Simulation summary

compound & symmetry & case & measured & method & result \\
\hline
rhombohedral Mo$_2$Cr$_3$Fe & R-3m & - & - & MS-B86bl & electronic DOS in a window of about ±0.2 eV centered on the Fermi energy 1.324 states/eV per atom \\
Ti3Al & Pm-3m & on the lattice of Ti3In & - & HSE06 hybrid DFT & electronic DOS in a window of about ±0.2 eV centered on the Fermi energy 0.701 states/eV per atom \\
hexagonal TiCuZn & P6$_3$/mmc & - & - & r2SCAN meta-GGA & electronic DOS in a window of about ±0.2 eV centered on the Fermi energy 0.617 states/eV per atom; ħω_p (directional average) 3.932 eV; Drude ħω_p (ab-plane component) 3.390 eV; Drude plasma energy ħω_p along the c axis 4.837 eV; orientationally averaged ρλ figure of merit 12.59 10⁻¹⁶ Ω m²; in-plane ρλ product 15.92 10⁻¹⁶ Ω m² \\
cubic MgLaCu$_2$ & Fm-3m & +3.6% biaxial strain in the (111) plane, other dimensions held & - & HSE06 hybrid DFT & electronic DOS in a window of about ±0.2 eV centered on the Fermi energy 0.707 states/eV per atom; average v$_F$ 4.664 10⁵ m/s; average in-plane normal stress (+ tensile, − compressive) 3.326 GPa \\
Sr$_2$CrWO$_6$ double perovskite & I4/m & - & - & DFT (PBEsol) & electronic DOS in a window of about ±0.2 eV centered on the Fermi energy 0.148 states/eV per atom; DOS spin polarization near E$_F$ -100 %; maximum local spin moment 1.988 μB \\
hexagonal Au$_5$Si & P-62m & - & - & DFT (PBEsol) & electronic DOS in a window of about ±0.2 eV centered on the Fermi energy 0.345 states/eV per atom \\
tetragonal Co$_2$FeAl & P4/mmm & - & CoFe0.5Al0.5 (Pm-3m): ordered moment = 2.68 μB (film, 10 nm, for Fe, 300 K, XMCD sum rules) & BLYP & electronic DOS in a window of about ±0.2 eV centered on the Fermi energy 0.398 states/eV per atom; average v$_F$ 4.000 10⁵ m/s; DOS spin polarization near E$_F$ 14.91 %; maximum local spin moment 2.733 μB \\
tetragonal Sr$_2$Cr$_2$OTe$_2$F$_2$ & I4/mmm & at 12 GPa & - & PBEsol+SOC & electronic DOS in a window of about ±0.2 eV centered on the Fermi energy 0.433 states/eV per atom; maximum local spin moment 3.211 μB; maximum on-site orbital magnetic moment (absolute value) 0.006 μB \\
rhombohedral GaGeSbSe$_4$ & R3m & - & - & HSE06 hybrid DFT & electronic DOS in a window of about ±0.2 eV centered on the Fermi energy 0.060 states/eV per atom \\
tetragonal TiVSi & P4/nmm & - & - & MVS & electronic DOS in a window of about ±0.2 eV centered on the Fermi energy 0.502 states/eV per atom \\
orthorhombic ordered Zr$_{0.5}$Ti$_{0.5}$Si & Pmn2$_1$ & - & - & HISS & electronic DOS in a window of about ±0.2 eV centered on the Fermi energy 0.172 states/eV per atom \\
tetragonal TiPd$_5$Si$_4$ & P4/mmm & - & - & DFT (PBEsol) & electronic DOS in a window of about ±0.2 eV centered on the Fermi energy 0.560 states/eV per atom; DOS spin polarization near E$_F$ 3.32 %; maximum local spin moment 0.560 μB \\